First-principles data

1. rock-salt tin monotelluride [Fm-3m], +3% axial strain in the [110] direction: PBEsol mass density 6.558 g/cm^3, average distance from each atom to its closest neighbor 3.135 Å, distance from tin to the closest atom in its first coordination shell 3.135 Å, maximum first-shell bond length around tin 3.156 Å, average lateral strain -0.893 % [experiment: unstrained SnTe (cubic, Fm-3m): density 6.445 g/cm³ (298 K)]
2. KCsAl2Si2 [P4mm]: r2SCAN mass density 2.756 g/cm^3, average distance from each atom to its closest neighbor 2.863 Å, unit-cell parameter a 4.259 Å, unit cell dimension c 9.374 Å, average Cs-site bond length (8 nearest neighbors) 3.771 Å
3. FrCsAt2 [P4/mmm]: r2SCAN mass density 5.974 g/cm^3, average distance from each atom to its closest neighbor 4.122 Å, average distance from Fr to its 8 nearest neighbors 4.122 Å, average distance from Cs to its 8 nearest neighbors 4.122 Å
4. tetragonal Lu3O4Br [P4/mmm]: r2SCAN mass density 8.549 g/cm^3, average distance from each atom to its closest neighbor 2.311 Å, unit-cell parameter a 3.828 Å, unit cell dimension c 8.864 Å, mean first-shell distance ⟨R⟩ for the Lu site 2.226 Å
5. MgZn2Cl6 [C2/m]: r²SCAN+D3(BJ) mass density 3.174 g/cm^3, average distance from each atom to its closest neighbor 2.459 Å, unit-cell parameter a 15.54 Å, lattice constant b 3.565 Å, unit cell dimension c 7.139 Å, β (conventional cell) 103.4 degrees
6. Heusler ScCu2In [Fm-3m]: PBEsol mass density 7.542 g/cm^3, average distance from each atom to its closest neighbor 2.737 Å, unit-cell parameter a 6.322 Å, average Sc-site bond length (8 nearest neighbors) 2.737 Å [experiment: a = 6.362 Å (diffraction)]
7. HgPbSe2 [Pmc21]: r2SCAN mass density 7.015 g/cm^3, average distance from each atom to its closest neighbor 2.720 Å, unit-cell parameter a 4.334 Å, lattice constant b 9.253 Å, unit cell dimension c 6.679 Å, average Pb-site bond length (4 nearest neighbors) 3.004 Å
8. tetragonal ZrTi2InC [P4/mmm]: r2SCAN mass density 6.314 g/cm^3, average distance from each atom to its closest neighbor 2.335 Å, unit-cell parameter a 4.260 Å, unit cell dimension c 4.548 Å, average Zr-site bond length (2 nearest neighbors) 2.274 Å
9. trigonal AgSnGaF6 [P312]: r2SCAN mass density 5.014 g/cm^3, average distance from each atom to its closest neighbor 2.019 Å, unit-cell parameter a 5.696 Å, unit cell dimension c 4.836 Å, average Ag-site bond length (6 nearest neighbors) 2.411 Å
10. monoclinic In2AlGaTe4 [C2]: PBEsol mass density 5.401 g/cm^3, average distance from each atom to its closest neighbor 2.771 Å, unit-cell parameter a 11.80 Å, lattice constant b 6.489 Å, unit cell dimension c 7.547 Å, β (conventional cell) 117.1 degrees
11. orthorhombic NaMgVO4 [Cmcm]: r2SCAN mass density 3.252 g/cm^3, average distance from each atom to its closest neighbor 1.823 Å, unit-cell parameter a 5.600 Å, lattice constant b 8.773 Å, unit cell dimension c 6.744 Å, average Na-site bond length (4 nearest neighbors) 2.302 Å
12. orthorhombic ordered Zr0.5Ti0.5Si [Pmc2_1]: r2SCAN mass density 4.969 g/cm^3, average distance from each atom to its closest neighbor 2.538 Å, unit-cell parameter a 3.717 Å, lattice constant b 5.170 Å, unit cell dimension c 6.793 Å, d_min(Ti–any atom) 2.661 Å
13. orthorhombic Nb2TaC3 [Immm]: r2SCAN mass density 9.948 g/cm^3, average distance from each atom to its closest neighbor 2.227 Å, unit-cell parameter a 3.166 Å, lattice constant b 4.468 Å, unit cell dimension c 9.505 Å, average Ta-site bond length (6 nearest neighbors) 2.225 Å
14. rhombohedral Ta2Ti3Ge [R-3m]: r2SCAN mass density 9.614 g/cm^3, average distance from each atom to its closest neighbor 2.731 Å, unit-cell parameter a 5.154 Å, unit cell dimension c 13.03 Å, average Ti-site bond length (6 nearest neighbors) 2.595 Å
15. CaPb2BrCl5 [Cm]: r²SCAN+rVV10 mass density 4.452 g/cm^3, average distance from each atom to its closest neighbor 2.797 Å, unit-cell parameter a 16.55 Å, lattice constant b 4.287 Å, unit cell dimension c 7.490 Å, β (conventional cell) 92.46 degrees
16. tetragonal CuNi2Sn [P4/mmm]: r2SCAN mass density 9.609 g/cm^3, average distance from each atom to its closest neighbor 2.617 Å, average distance from Ni to its 12 nearest neighbors 2.637 Å, average distance from Cu to its 12 nearest neighbors 2.637 Å
17. tetragonal ordered Hf0.5Ti0.5Ga [P4/mmm]: r2SCAN mass density 9.042 g/cm^3, average distance from each atom to its closest neighbor 2.867 Å, unit-cell parameter a 4.088 Å, unit cell dimension c 4.021 Å, average Ga-site bond length (12 nearest neighbors) 2.875 Å
18. In4NSb3 [P3m1]: r2SCAN mass density 5.803 g/cm^3, average distance from each atom to its closest neighbor 2.585 Å, unit-cell parameter a 4.371 Å, unit cell dimension c 14.50 Å, average N-site bond length (4 nearest neighbors) 2.456 Å
19. orthorhombic BaCu2In [Pmma]: r2SCAN mass density 6.636 g/cm^3, average distance from each atom to its closest neighbor 2.732 Å, unit-cell parameter a 5.797 Å, lattice constant b 4.042 Å, unit cell dimension c 8.101 Å, average distance from Ba to its 13 nearest neighbors 3.573 Å
20. hexagonal V2Cu3Ir3 [P-6m2]: r2SCAN mass density 13.89 g/cm^3, average distance from each atom to its closest neighbor 2.600 Å, unit-cell parameter a 5.345 Å, unit cell dimension c 4.201 Å, average Cu-site bond length (12 nearest neighbors) 2.638 Å
21. cubic LiCaCoH6 [F-43m], under biaxial strain of +1% in the (110) plane: r2SCAN mass density 2.388 g/cm^3, average distance from each atom to its closest neighbor 1.714 Å, distance from calcium to the closest atom in its first coordination shell 2.378 Å, maximum first-shell bond length around calcium 2.416 Å, perpendicular strain ε_⊥ along the (110) normal -0.712 %
22. ZnMoO4 [I41/a]: r2SCAN mass density 5.549 g/cm^3, average distance from each atom to its closest neighbor 1.827 Å, unit-cell parameter a 4.789 Å, average distance from Zn to its 8 nearest neighbors 2.317 Å [experiment: ZnMoO4 (P-1): density 4.34 g/cm³]
23. hexagonal SrP [P-6m2]: PBEsol mass density 3.574 g/cm^3, average distance from each atom to its closest neighbor 2.724 Å, unit-cell parameter a 4.708 Å, unit cell dimension c 5.740 Å, average Sr-site bond length (6 nearest neighbors) 3.082 Å
24. Al4P2AsSb [I-42m]: r2SCAN mass density 3.291 g/cm^3, average distance from each atom to its closest neighbor 2.441 Å, unit-cell parameter a 5.699 Å, unit cell dimension c 11.39 Å, average Al-site bond length (4 nearest neighbors) 2.470 Å
25. rhombohedral YNiAgZn [R3m]: r2SCAN mass density 7.277 g/cm^3, average distance from each atom to its closest neighbor 2.628 Å, unit-cell parameter a 4.295 Å, unit cell dimension c 13.75 Å, average Ag-site bond length (10 nearest neighbors) 2.816 Å
26. cubic Rb2NaScCl6 [Fm-3m]: HSE06 mass density 2.627 g/cm^3, average distance from each atom to its closest neighbor 2.753 Å, unit-cell parameter a 10.45 Å, average Sc-site bond length (6 nearest neighbors) 2.484 Å [experiment: a = 10.364 Å (elpasolite (cubic K2NaAlF6 type), powder X-ray diffraction)]
27. hexagonal NbWGe [P-62m]: r2SCAN mass density 12.05 g/cm^3, average distance from each atom to its closest neighbor 2.605 Å, unit-cell parameter a 7.052 Å, unit cell dimension c 3.353 Å, average Nb-site bond length (13 nearest neighbors) 2.942 Å
28. tetragonal MoTi3C4 [I4/mmm]: r2SCAN mass density 5.905 g/cm^3, average distance from each atom to its closest neighbor 2.152 Å, unit-cell parameter a 4.319 Å, unit cell dimension c 8.672 Å, average Mo-site bond length (6 nearest neighbors) 2.171 Å
29. trigonal ordered Zn0.25Cd0.75As2 [P-3m1]: r2SCAN mass density 6.509 g/cm^3, average distance from each atom to its closest neighbor 2.689 Å, unit-cell parameter a 7.517 Å, unit cell dimension c 5.224 Å, average distance from Cd to its 6 nearest neighbors 2.899 Å, average distance from Zn to its 6 nearest neighbors 2.815 Å
30. Sn2CSi5 [Cmm2]: r2SCAN mass density 3.967 g/cm^3, average distance from each atom to its closest neighbor 2.214 Å, unit-cell parameter a 7.621 Å, lattice constant b 7.765 Å, unit cell dimension c 5.516 Å, average C-site bond length (4 nearest neighbors) 2.150 Å
31. monoclinic ordered V5In0.5Ga0.5 [C2/m]: r2SCAN mass density 6.882 g/cm^3, average distance from each atom to its closest neighbor 2.504 Å, unit-cell parameter a 8.743 Å, lattice constant b 6.195 Å, unit cell dimension c 6.558 Å, β (conventional cell) 109.5 degrees
32. monoclinic Hf2TiTe6 [C2/m]: r²SCAN+rVV10 mass density 7.270 g/cm^3, average distance from each atom to its closest neighbor 2.826 Å, unit-cell parameter a 15.10 Å, lattice constant b 3.907 Å, unit cell dimension c 9.538 Å, β (conventional cell) 108.2 degrees